Calculated properties

[r2SCAN+rVV10] ZrPCl (space group P3m1, trigonal): cell volume per atom = 24 Å3/atom
[r2SCAN meta-GGA] ZnCd3MgTe5 (space group Cm, monoclinic), +1% biaxial strain in the (001) plane: cell volume per atom = 34 Å3/atom
[r2SCAN meta-GGA] TiNb3C2N2 (space group P3m1): cell volume per atom = 11 Å3/atom
[PET-OMat-S (machine-learned potential)] LiBiTiSnO6 (space group R3), +2.25% uniaxial strain along [11-20]: cell volume per atom = 13 Å3/atom
[DFT-LDA] CsNaPdI2Br4 (space group I-4m2), at 6 GPa: cell volume per atom = 26 Å3/atom
[PET-OMAD-S (machine-learned potential)] B2 AlPd (space group Pm-3m, cubic): cell volume per atom = 14 Å3/atom
[PBE+D3(BJ)] ZrHfSe2Te2 (space group Pm, monoclinic): cell volume per atom = 26 Å3/atom
[PET-MAD-S 1.6 (machine-learned potential)] titanium disilicide (space group Fm-3m, cubic): cell volume per atom = 17 Å3/atom; vs measured: TiSi2 (Fddd): volume 14.14 Å³/atom (diffraction)